When MoSeTe in R3m (ε_biax = -2.4% in the (0001) plane) is calculated with DFT-LDA, the lowest zone-centre optic mode frequency (negative when imaginary) is 141.3 1/cm.
When the lanthanum tantalum oxide La3TaO7 in Cmmm is calculated with DFT (PBE), the theoretical bandgap energy is 3.55 eV. Experiment gives La3TaO7 (orthorhombic weberite, Cmcm) a band gap of 4.6 eV.
When Ta2NbCN2 in P-6m2 is calculated with PET-OMat-S (machine-learned potential), the incompressibility is 312 GPa.
When Mo2SSe3 in P-6m2 is calculated with PET-OMat-S+D3(BJ) (machine-learned potential), the E_f is -0.76 eV atom⁻¹.
We ran DFT (PBEsol) on NiAl2 in I4/mmm (-0.5% biaxial strain in the (001) plane) and found that its lowest zone-centre optic mode frequency (negative when imaginary) is 202.2 1/cm.
We ran DFT (PBE) on Be2GaN2Cl in P-6m2 and found that its volume is 10.1 A^3/atom.
We ran PET-OMat-S+D3(BJ) (machine-learned potential) on the cadmium zinc sulfide CdZnS2 in P3m1 and found that its volume is 22.2 A^3/atom.
We ran DFT (PBEsol) on ScMg2Se3F in P-6m2 (ε_biax = -3% in the (0001) plane) (remark: without LO-TO splitting) and found that its highest phonon wavenumber at q = 0 (without LO–TO splitting) is 390 1/cm.
We ran DFT (PBE) on the W-Mo-Cu-Al compound WMoCuAl5 in P4/mmm and found that its electronic density of states near the Fermi level (within about 0.2 eV) is 0.124 states/eV per atom.
We ran MACE-MPA-0 (machine-learned potential) on the barium lead oxide BaPbO2 in P4/mmm and found that its incompressibility is 77 GPa.
When Ga3O4Cl in P4/mmm is calculated with MACE-MPA-0 (machine-learned potential), the lowest zone-centre optic mode frequency (negative when imaginary) is -183.2 1/cm.
We ran PBE+D3(BJ) on CdSn5O6 in Cm (-0.75% uniaxial strain along [100]) and found that its cell parameter a is 10.23 Å, its unit-cell edge length b is 5.463 Å, its lattice constant c is 7.665 Å, its crystal density is 6.429 g/cm³, its mean NN distance is 2.201 Å and its d_min(O–first shell) is 2.150 Å.
When the aluminum hafnium zirconium carbide Al4HfZrC5 in R3m is calculated with PET-MAD-S 1.6 (machine-learned potential), the incompressibility is 177 GPa.
We ran HSE06@PBE on the hafnium zirconium oxide HfZrO4 in Pc (under uniaxial strain of +2.4% in the [010] direction, other dimensions fixed) and found that its theoretical direct band gap is 6.243 eV.
When WMoS3Se in P3m1 (ε_biax = -1.6% in the (0001) plane) is calculated with PET-OMat-S+D3(BJ) (machine-learned potential), the volume is 17.6 A^3/atom.
When MgZn3O4 in Pm is calculated with PBE0@PBE, the theoretical bandgap energy is 3.69 eV. When MgZn3O4 (alloy, P63mc) is measured, the band gap is 3.83 eV (film, optical absorption).